BaYAgS₃ [Cmcm] by SCAN+rVV10 (remark: doubtful: it includes the strain energy of another functional's geometry) -> formation energy from the elements -1.96 eV per atom
GdCuO₂ [P6₃/mmc], under 1.5 GPa pressure by PET-OMat-S (machine-learned potential) -> average volume per atom 16.1 Å^3/atom
CoPd₈ [I4/mmm] by DFT (LDA) -> DOS near E_F (about ±0.2 eV) 1.604 states/eV per atom, spin polarization ratio near the Fermi energy -46.08 %, maximum site-projected spin moment 2.104 Bohr magnetons
Ga2GeSe [I-42d] by DFT-r2SCAN -> formation energy from the elements -0.35 eV per atom
Hg₃Zn₃S₄Te₂ [Cm] by DFT-r2SCAN -> density 6.384 g/cm3, mean nearest-neighbour distance 2.453 Å, a 15.32 Å, lattice constant b 4.182 Å, length of lattice vector c 9.958 Å, lattice angle β of the conventional cell 105.6 degrees
CaAuCuGe₂ [I4̄m2] by PET-OMat-S (machine-learned potential) -> average volume per atom 19.5 Å^3/atom
Mg₂Zn₆S₅Se₃ [P3m1] by AM05 (remark: doubtful: it includes the strain energy of another functional's geometry) -> formation energy from the elements -0.84 eV per atom
AgInAt₄ [I4̄] by r2SCAN+SOC -> calculated E_gap 0.73 eV
Pt₈Ag [I4/mmm] by DFT-r2SCAN -> average volume per atom 15.4 Å^3/atom
K2LaBiTe4 [P2/m] by DFT-HSE06 -> calculated minimum direct band gap 2.203 eV
Ta₂VIr₃Rh₃Zn₃ [Imm2] by DFT-PBEsol -> formation energy from the elements -0.52 eV per atom
WMo₅ [Cmmm] by DFT-PBEsol -> average volume per atom 15.4 Å^3/atom
BaCdOSe [P6₃mc], +1.5% (0001) biaxial strain by DFT-r2SCAN -> out-of-plane strain ε_⊥ for the (0001) orientation -1.648 %
CdCN2 [R-3m] by DFT-PBEsol (remark: doubtful: two programs disagree under PBEsol) -> lattice thermal conductivity κ_⊥ (normal to c) at room temperature 5.587 W/mK
smithsonite (zinc carbonate) by DFT-PBEsol -> average volume per atom 9.3 Å^3/atom; vs measured: volume = 9.39 Å³/atom (diffraction)
Rb₄MgP₂ [R3̄m], lattice parameters set to Rb₄CdP₂ values by HSEsol -> calculated minimum direct band gap 1.226 eV
NbMo₇ [Im3̄m] by DFT-PBEsol -> lowest q = 0 optical phonon frequency ν_opt (minus sign if imaginary) 154.1 cm-1, λ_e-ph 0.338, electron mean free path λ (300 K) 15.27 nm
IrCu2Al4 [Cmmm] by HSE12s+SOC -> calculated E_gap 0.00 eV
tetrataenite (NiFe) by DFT-PBEsol -> average volume per atom 10.8 Å^3/atom; vs measured: volume = 11.49 Å³/atom (diffraction)
CdSnS₂ [C2/m], lattice parameters set to PbSnS₂ values by DFT-PBEsol (remark: doubtful: the gap is so narrow that the bands may be crossed or inverted) -> calculated E_gap 0.05 eV
Ba₂Ca₂SiGeSe₈ [Pm] by DFT-PBEsol -> average volume per atom 27.4 Å^3/atom
In₂Ga₂AlN₅ [I4̄m2] by DFT-PBEsol -> reciprocal of the direction-averaged inverse hole effective mass 0.262 m_0, polycrystalline shear modulus in the Voigt-Reuss-Hill approximation 80.50 GPa, Hill Young's modulus E_H 208.1 GPa, C11 303.6 GPa, C12 60.82 GPa
copper molybdate-III, -3% (010) biaxial strain by DFT-r2SCAN (remark: not the ground state) -> average volume per atom 10.8 Å^3/atom; vs measured: unstrained CuMoO4 (P-1): volume = 11.13 Å³/atom (diffraction)
YNi₂SiAs [Fmm2] by DFT-PBEsol -> average volume per atom 14.9 Å^3/atom